DFT results

1. monoclinic Cd₂Cl₆Zn [C2/m]: PBE+D3(BJ) me* 0.37 mₑ
2. FeB (iron monoboride), slab model of the (001) surface, about 7 Å thick, with Ga for the outermost B: PW91 work function 4.27 eV
3. orthorhombic GeSiSn₂ [Pmm2], under +0.5% of biaxial strain in the (001) plane ({001} on the underlying tetragonal axes): GGA-PBE N(E) within ~0.4 eV of EF 0.129 states/eV per atom
4. cubic CuLiPd₂ [Fm3̄m], substitutional In impurity at the Pd site, 1 in 16: MACE-MPA-0 (machine-learned potential) substitutional energy -0.48 eV
5. orthorhombic In₃P₂Sb [Imm2], (010) slab, 12.9 Å film: GGA-PBE valence band maximum below the vacuum level 4.60 eV
6. CaPbF4 [P21/m], (010) surface, 5.6 Å film: HSE06@PBE valence band maximum below the vacuum level 7.38 eV
7. SrPbCl4 [R-3m], (11-20) surface, 10.0 Å film: GGA-PBEsol (remark: doubtful: it includes the strain energy of another functional's geometry) surface energy per unit area 0.22 J/m^2
8. cerussite (lead carbonate) [Pnma], (001) slab, 4.3 Å film: HSE06@PBE electron affinity χ 2.12 eV
9. rhombohedral Mg₄O₅Zn [R3̄m], neutral Zn vacancy, 40-atom cell, from the pure elements: PET-OMat-S (machine-learned potential) E_form 4.74 eV
10. rock-salt niobium carbide [Fm3̄m], (001) slab, 13.4 Å film: r²SCAN (remark: doubtful: it includes the strain energy of another functional's geometry) surface energy per unit area 1.47 J/m^2 [measured: NbC (Fm-3m): mean surface energy 2.35 J/m²]
11. KLaTiO4 [P4/nmm], (100) surface, 3.8 Å film: HSE06 calculated smallest valence-to-conduction band gap at the same k-point 5.054 eV [measured: bulk KLaTiO4 (P4/nmm): band gap 4.09 eV (powder)]
12. delta-Al₃Ni₂ [P3̄m1], neutral Ni vacancy, 30-atom cell: GGA-PBE average outward breathing displacement of the defect's nearest neighbours -0.006 Å, max. displacement of host atoms 0.080 Å
13. W3Au5 [Im-3m]: PET-OMat-S (machine-learned potential) (remark: doubtful: the cell and its end members may not have kept one structure) mixing energy relative to W and Au in the Im3̄m structure 697.4 meV atom⁻¹
14. beta-germanium nitride, (0001) slab, 6.2 Å film: PBE0@PBE calculated smallest valence-to-conduction band gap at the same k-point 3.043 eV
15. rhombohedral HfLi₈O₆ [R3̄]: GGA-PBEsol calculated width of the largest electronic gap close to EF 5.424 eV, calculated ε(lowest unoccupied) − ε(highest occupied) 5.424 eV
16. auricupride (AuCu₃), neutral Au vacancy, 32-atom cell, Cu-rich: PET-MAD-S 1.6 (machine-learned potential) E_form 1.68 eV
17. orthorhombic B₂NP [Pmc2₁]: GGA-PBEsol volume 8.6 Å3/atom
18. alpha-germanium telluride [R3m]: GGA-PBEsol lattice parameter a 4.161 Å, cell parameter along the c axis 10.49 Å, density ρ 6.341 g/cm^3, average nearest-neighbour interatomic distance 2.826 Å, mean separation ⟨d⟩ between tellurium and its 6 closest neighbors 2.979 Å [measured: a = 4.16, c = 10.677 Å (powder XRD), density 6.19 g/cm³ (rhombohedral)]
19. trigonal Si₃Sn [P3m1], (112̄0) slab, 8.0 Å film, hydrogen-capped: GGA-PBEsol distance between the slab's top and bottom atomic planes, not counting H 6.316 Å, smallest separation between two non-hydrogen atoms 2.357 Å
20. rhombohedral AgAl [R3̄m]: RPBE N(E) within ~0.2 eV of EF 0.343 states/eV per atom
21. O'3-NaNiO2 [C2/m], (100) surface, 5.0 Å film: GGA-PBEsol average nearest-neighbour interatomic distance 1.926 Å, vertical distance between the film's topmost and bottommost nuclei 4.963 Å, min. internuclear distance 1.813 Å
22. orthorhombic CrI₂ (chromium(II) iodide) [Cmc2₁], 2D form, 2 layers: PBE+D3(BJ) largest local magnetic moment (spin contribution) 3.439 μB
23. cubic AgLi₃ [Fm3̄m]: GGA-PBEsol lattice parameter a 6.398 Å [measured: a = 6.515 Å (X-ray powder diffraction)]
24. monoclinic Cd₅S₃Se₂ [Cm], (010) slab, 8.5 Å film: GGA-PBE surface energy per unit area 0.30 J/m^2
25. spinel sodium tungstate, substitutional vanadium impurity at the W site, 1 in 4: r²SCAN calculated width of the largest electronic gap close to EF 3.826 eV, calculated ε(lowest unoccupied) − ε(highest occupied) 0.157 eV
26. Y2Al3As2 [C2/m], (001) surface, 21.0 Å film: GGA-PBEsol average nearest-neighbour interatomic distance 2.727 Å, vertical distance between the film's topmost and bottommost nuclei 19.17 Å, min. internuclear distance 2.595 Å
27. rhombohedral BBe₂F₂KO₃ [R32], neutral F vacancy, 36-atom cell, from the pure elements: GGA-PBEsol E_form 6.69 eV
28. monoclinic hafnium oxide [P2₁/c], (010) slab, 5.2 Å film: HSE06@PBE valence band maximum below the vacuum level 5.05 eV
29. CSi7 [Cm], (010) surface, 9.1 Å film: PET-OMat-S (machine-learned potential) surface energy per unit area 1.17 J/m^2
30. monoclinic B₄Fe₅Ni₃ [Pm]: GGA-PBE formation enthalpy -0.26 eV atom⁻¹
31. MoTe₄W, substitutional As impurity at the Te site (site 4 of 4) in a sheet, 4.17% As: GGA-PBEsol work function 4.41 eV
32. monoclinic Ge₃Si [C2/m], (100) slab, 13.0 Å film, hydrogen-capped: r²SCAN calculated Eg 1.00 eV